Computed values

We ran G0W0@r2SCAN on PtSiS (space group R3, rhombohedral) and found that its least direct gap by G0W0 from r2SCAN is 2.38 eV and its excess of the least direct gap over the band gap by G0W0 from r2SCAN is 0.33 eV.
When ZrTiAs (space group I4/mmm, tetragonal) is calculated with DFT-r2SCAN, the plasma energy in r2SCAN is 3.56 eV, the resistivity at 300 K of a square wire 8 nm wide in r2SCAN is 31.8 μΩ cm, the phonon-limited resistivity at 77 K by Ziman's formula in r2SCAN is 2.18 μΩ cm, the rise of the phonon-limited resistivity with temperature at 300 K in r2SCAN is 0.39 % per K, the Drude lifetime of the electrons at 300 K in r2SCAN is 19.1 fs and the ratio of the highest to the lowest resistivity by direction is 3.88.
We ran r2SCAN+rVV10 on LaSi₂P₆ (space group Cmc2₁, orthorhombic) and found that its calculated band gap is 1.04 eV.
When Na₂TaNbO₆ (space group R3, rhombohedral) (gap: G0W0) is calculated with the Bethe-Salpeter equation (on r2SCAN's bands), the binding energy of the lowest singlet exciton by the Bethe-Salpeter equation is 1.609 eV, the height of the first bright exciton above the lowest singlet is 128 meV, the separation of the lowest singlet from the first that isn't dark is 0.000 meV, the total oscillator strength of the first bright exciton is 0.68 per nm³, the best-polarised oscillator strength of the first bright exciton is 1.0 per nm³ and the height of the lowest singlet exciton above the lowest triplet is 233.5 meV.
We ran DFT-HSE06 on Na2BeSiO4 (space group I-4) and found that its electronic permittivity is 2.48, its lowest optical vibration at Γ is 127 cm⁻¹, its highest vibration at Γ, with the longitudinal shift is 1052 cm⁻¹ and its polar coupling factor 1/ε∞ − 1/ε0 is 0.273.
We ran r2SCAN+rVV10 on P₈O₁₉ (space group Pm, monoclinic) and found that its volume is 11.5 Å³ per atom.
We ran r2SCAN, of the electrons alone, at long wavelengths on K₂NaInP₂ (space group Ibam, orthorhombic) and found that its birefringence is 0.374.
We ran DFT-HSE06 on SrAtF (space group P4/nmm, tetragonal) and found that its calculated band gap is 4.21 eV.
We ran DFT-r2SCAN on KCu3S2 (space group C2/m) and found that its net magnetic moment is 0.00 μB per atom.
When HoCoPd6 (space group Fm-3m) is calculated with DFT-r2SCAN (remark: 4f moments left out; the magnetic order is undecided), the net magnetic moment is 0.37 μB per atom.
When ThGa₂ (space group I4₁/amd, tetragonal) is calculated with DFT-r2SCAN, the phonon-limited resistivity at 300 K along the best direction in r2SCAN is 31.61 μΩ cm, the ratio of the highest to the lowest resistivity by direction in r2SCAN is 1.07, the phonon-limited resistivity at 77 K by Ziman's formula in r2SCAN is 6.18 μΩ cm, the rise of the phonon-limited resistivity with temperature at 300 K in r2SCAN is 0.35 % per K, the Drude lifetime of the electrons at 300 K in r2SCAN is 51.6 fs and the plasma energy in r2SCAN is 1.71 eV.
When VOs₃Rh₂ (space group P-62m, hexagonal) is calculated with DFT-r2SCAN, the calculated band gap is 0.00 eV.
We ran DFT-PBEsol on SrZn₂O₃ (space group Cmc2₁, orthorhombic) and found that its least principal strain coefficient in a field along the polar axis is -13.3 pC/N, its largest coupling of a shear thickness vibration is 19.9 %, its largest transverse coefficient e31,f of a clamped film is 1.53 C/m² and its largest harvesting figure e31,f²/ε is 19.4 GPa.
When Cu₂BeSiSe₄ (space group I-4, tetragonal) is calculated with DFT-r2SCAN, the density is 5.07 g/cm³, the energy above competing phases is 2 meV/atom and the cohesive energy is 3.81 eV/atom.
We ran DFT-r2SCAN on BiWAsO6 (space group Pc) and found that its volume is 13.8 Å³ per atom.
When Ti3CdN (space group Pm-3m) is calculated with DFT-r2SCAN, the resistivity at 300 K of a square wire 8 nm wide in r2SCAN is 71.9 μΩ cm.
When CaAlSiO4(OH) (space group P212121) is calculated with DFT-r2SCAN, the formation energy is -2.94 eV per atom.
When SmCo₂O₂ (space group C2/m, monoclinic) is calculated with DFT-r2SCAN, the density is 8.11 g/cm³, the energy above competing phases is 626 meV/atom and the states at Fermi level is 0.33 per eV per atom.
When Y₄SiBi₃ (space group I4/mmm, tetragonal) is calculated with DFT-r2SCAN, the volume is 30.1 Å³ per atom.
When ZrTc (space group Pm-3m, cubic) is calculated with DFT-PBEsol, the resistivity at 300 K of a square wire 8 nm wide is 14.8 μΩ cm.
We ran r2SCAN+rVV10 on CdGaCl₅ (space group I-4, tetragonal) and found that its net magnetic moment is 0.00 μB per atom.
We ran DFT-PBEsol on YRu₂Si₂ (space group I4/mmm, tetragonal) and found that its volume is 16.3 Å³ per atom.
When potassium cyanate (space group R3m, rhombohedral) is calculated with DFT-HSE06, the calculated band gap is 5.81 eV.
When Ni₂SbTe₂ (space group P6₃/mmc, hexagonal) is calculated with r2SCAN+rVV10, the net magnetic moment is 0.00 μB per atom.
We ran PBEsol, for one domain at 0 K on Zr₃GeO₈ (space group I-42m, tetragonal) and found that its size of the longitudinal piezoelectric coefficient d along c is 0.0 pC/N.
When sodium stannite (space group Pbca, orthorhombic) is calculated with DFT-HSE06, the calculated band gap is 2.75 eV.
We ran DFT-PBEsol on ScMoC2 (space group P63/mmc) and found that its formation energy is -0.45 eV per atom.
We ran DFT-r2SCAN on Na₂LiCu₃N₂ (space group C2/m, monoclinic) and found that its net magnetic moment is 0.00 μB per atom.
We ran r2SCAN+rVV10 on lead(IV) chloride (space group P-43m, cubic) and found that its volume is 29.7 Å³ per atom. When PbCl4 (C2/c) is measured, the volume is 30.40 Å³/atom (150 K, diffraction).
We ran DFT-r2SCAN on Cu₂MgS₂ (space group P-3m1, trigonal) and found that its net magnetic moment is 0.00 μB per atom.
When SrTiO3 (space group R3m) is calculated with GW (G0W0@r2SCAN), the calculated band gap is 3.76 eV. Experiment gives SrTiO3 (perovskite, Pm-3m) a band gap of 3.25 eV (indirect).
We ran DFT-r2SCAN on MgCo₂P₂ (space group I4/mmm, tetragonal) and found that its volume is 12.7 Å³ per atom.